Simulation summary

| formula | symmetry | case | measured | functional | result |
|---|---|---|---|---|---|
| Pd(IO3)2 | Pbca | on the r2SCAN+rVV10 structure | - | an optimally tuned hybrid with spin-orbit coupling | calculated minimum vertical gap between the valence and conduction bands 3.52 eV |
| CeRh$_3$ | Pm$\bar{3}$m, #221 | - | - | revTPSS | ΔH$_f$ -0.58 eV/atom |
| cristobalite-type BPO4 | I-4 | - | volume = 10.38 Å³/atom (diffraction) | r2SCAN | volume per atom 10.5 A^3/atom |
| SiI$_4$ | Pa$\bar{3}$, #205 | - | volume = 42.98 Å³/atom (diffraction) | r2SCAN | volume per atom 46.6 A^3/atom |
| chalcopyrite CuAlTe$_2$ | - | - | - | r2SCAN | volume per atom 27.4 A^3/atom |
| Cs3Sb2Br9 | P-3m1 | - | - | PBE+D3 | ΔH$_f$ -1.22 eV/atom |
| jalpaite Ag$_3$CuS$_2$ | - | - | volume = 18.41 Å³/atom (diffraction) | OFR2 | volume per atom 17.7 A^3/atom |
| BiVO$_2$(SeO$_3$)$_2$ | P2$_1$/c, #14 | on the r2SCAN structure | - | LAK | calculated minimum vertical gap between the valence and conduction bands 2.79 eV |